Simulation summary

Within r2SCAN+rVV10, Zn4N (space group No. 221) is found to have an average DOS within approximately ±0.4 eV of the Fermi level of 0.299 states/eV per atom. GdCoSi3 (space group No. 42) was studied in PBEsol+U, where its average DOS within approximately ±0.4 eV of the Fermi level equals 0.312 states/eV per atom, its spin polarisation near the Fermi level equals 3.85 % and its highest spin magnetic moment among all atomic sites equals 6.889 μ_B. IrRh (space group R-3m) was studied in r2SCAN, where its average DOS within approximately ±0.4 eV of the Fermi level equals 1.129 states/eV per atom. Within LDA, germanium monoarsenide (space group No. 12) is found to have an average DOS within approximately ±0.4 eV of the Fermi level of 0.084 states/eV per atom. Within PBEsol, CrFe2Ir9 (space group No. 164) (remark: doubtful: two programs disagree under PBEsol) is found to have an average DOS within approximately ±0.4 eV of the Fermi level of 1.096 states/eV per atom and a FeIr3–CrIr3 mixing energy (Pm-3m endmembers as reference) of 1.781 meV per atom. Nb3CuAu2Zn6 (space group No. 65) was studied in HISS+SOC, where its average DOS within approximately ±0.4 eV of the Fermi level equals 0.302 states/eV per atom. Within SCAN, α-elemental tin (space group No. 227) is found to have an average DOS within approximately ±0.4 eV of the Fermi level of 0.089 states/eV per atom. Within PBEsol, Pt4AlGa3Ge4 (space group P-43m) (+2% uniaxial strain along [001]) is found to have an average DOS within approximately ±0.4 eV of the Fermi level of 0.310 states/eV per atom, a strain energy of 1.296 meV per atom and an applied uniaxial stress (σ > 0 for tension) of 1.132 GPa. Ag3SbO4 (space group P-43n) (+1% uniaxial strain along [110]) was studied in optB88-vdW, where its average DOS within approximately ±0.4 eV of the Fermi level equals 0.414 states/eV per atom. Nb2Ru (space group C2/m) was studied in PBEsol, where its average DOS within approximately ±0.4 eV of the Fermi level equals 0.884 states/eV per atom and its largest normal-mode wavenumber at the simulation cell's Brillouin-zone center equals 258.2 cm⁻¹. TiTa5C6 (space group No. 164) was studied in WC, where its average DOS within approximately ±0.4 eV of the Fermi level equals 0.313 states/eV per atom. Within r2SCAN, PdTeSe (space group No. 14) (uniaxial strain ε = +0.8% along [010]) is found to have an average DOS within approximately ±0.4 eV of the Fermi level of 0.513 states/eV per atom. ordered In1.5Al1.5NSb2 (space group No. 156) was studied in PBEsol, where its average DOS within approximately ±0.4 eV of the Fermi level equals 0.273 states/eV per atom. D022 niobium trialuminide was studied in LDA, where its average DOS within approximately ±0.4 eV of the Fermi level equals 0.181 states/eV per atom. Within LDA, Pd7PtB4 (space group Cm) is found to have an average DOS within approximately ±0.4 eV of the Fermi level of 0.274 states/eV per atom. Within LDA, Nb3SeTe8 (space group C2/m) (+1.12% shear strain between [100] and [010]) is found to have an average DOS within approximately ±0.4 eV of the Fermi level of 0.688 states/eV per atom. Within r2SCAN+D3(BJ)+SOC, SbN2SeS (space group No. 12) is found to have an average DOS within approximately ±0.4 eV of the Fermi level of 0.325 states/eV per atom. IrWO4 (space group No. 109) was studied in PBEsol+SOC, where its average DOS within approximately ±0.4 eV of the Fermi level equals 0.450 states/eV per atom and its highest spin magnetic moment among all atomic sites equals 0.000 μ_B. Co2Pt3Cu (space group P4/mmm) was studied in r2SCAN, where its average DOS within approximately ±0.4 eV of the Fermi level equals 0.733 states/eV per atom, its spin polarisation near the Fermi level equals -51.85 % and its highest spin magnetic moment among all atomic sites equals 2.200 μ_B. Hf4VS6Se4 (space group No. 156) (in the unit cell of Hf4ZrS6Se4) was studied in optB88-vdW, where its average DOS within approximately ±0.4 eV of the Fermi level equals 0.232 states/eV per atom, its spin polarisation near the Fermi level equals 70.18 % and its highest spin magnetic moment among all atomic sites equals 1.288 μ_B. LuZr3Al8 (space group No. 156) was studied in PBEsol, where its average DOS within approximately ±0.4 eV of the Fermi level equals 0.425 states/eV per atom, its G_Hill equals 87.71 GPa, its E_VRH equals 208.3 GPa, its elastic constant C11 equals 238.6 GPa, its elastic constant C12 equals 47.09 GPa and its elastic constant C13 equals 55.30 GPa. Co3RhFe2Ga2 (space group No. 69) was studied in HISS, where its average DOS within approximately ±0.4 eV of the Fermi level equals 0.211 states/eV per atom, its spin polarisation near the Fermi level equals -7.92 %, its largest normal-mode wavenumber at the simulation cell's Brillouin-zone center equals 288.8 cm⁻¹, its highest spin magnetic moment among all atomic sites equals 3.358 μ_B and its Co2FeGa–Rh2FeGa mixing energy (P4/mmm endmembers as reference) equals -39.98 meV per atom. Within r2SCAN, CdInGa4 (space group I-4m2) is found to have an average DOS within approximately ±0.4 eV of the Fermi level of 0.355 states/eV per atom and a largest normal-mode wavenumber at the simulation cell's Brillouin-zone center of 207.4 cm⁻¹. Within LDA, Pt2NiPdSi2 (space group No. 115) is found to have an average DOS within approximately ±0.4 eV of the Fermi level of 0.200 states/eV per atom. Within vdW-DF3-opt1, ZrSnPt3Se10 (space group No. 156) (external pressure of 6 GPa) is found to have an average DOS within approximately ±0.4 eV of the Fermi level of 0.221 states/eV per atom. Ta3AlC2 MAX phase (+1.5% axial strain along [1-100] at fixed cross-section) was studied in r2SCAN, where its average DOS within approximately ±0.4 eV of the Fermi level equals 0.189 states/eV per atom, its strain energy equals 4.207 meV per atom and its applied uniaxial stress (σ > 0 for tension) equals 6.724 GPa. Zr6Al2GaC3 (space group No. 12) was studied in HSE03, where its average DOS within approximately ±0.4 eV of the Fermi level equals 0.303 states/eV per atom and its Zr2GaC–Zr2AlC mixing energy (R-3m endmembers as reference) equals 2.913 meV per atom. Fe5Si (space group No. 12) was studied in PBEsol, where its average DOS within approximately ±0.4 eV of the Fermi level equals 0.881 states/eV per atom, its spin polarisation near the Fermi level equals 4.93 % and its highest spin magnetic moment among all atomic sites equals 2.370 μ_B. Within MS1, Ti3V3C4Si2 (space group No. 156) (in the unit cell of Ti3Ta3C4Si2) is found to have an average DOS within approximately ±0.4 eV of the Fermi level of 0.467 states/eV per atom. Within r2SCAN, MnGa4 (space group No. 229) (biaxially strained by +1% in the (111) plane) is found to have an average DOS within approximately ±0.4 eV of the Fermi level of 0.248 states/eV per atom, a largest normal-mode wavenumber at the simulation cell's Brillouin-zone center of 341.6 cm⁻¹, a highest spin magnetic moment among all atomic sites of 2.048 μ_B, a strain energy of 2.208 meV per atom and a mean in-plane normal stress in the tension-positive convention of 1.994 GPa. Experiment gives unstrained MnGa4 (cubic PtHg4 type, Im-3m) an ordered moment of 0.8 μB (for Mn, 1.5 K, neutron powder diffraction). Co4SiGe (space group P4/mmm) was studied in r2SCAN-L, where its average DOS within approximately ±0.4 eV of the Fermi level equals 1.518 states/eV per atom. HfZrTiTe6 (space group No. 149) was studied in r2SCAN+D3(BJ), where its average DOS within approximately ±0.4 eV of the Fermi level equals 0.378 states/eV per atom and its largest normal-mode wavenumber at the simulation cell's Brillouin-zone center equals 229.4 cm⁻¹.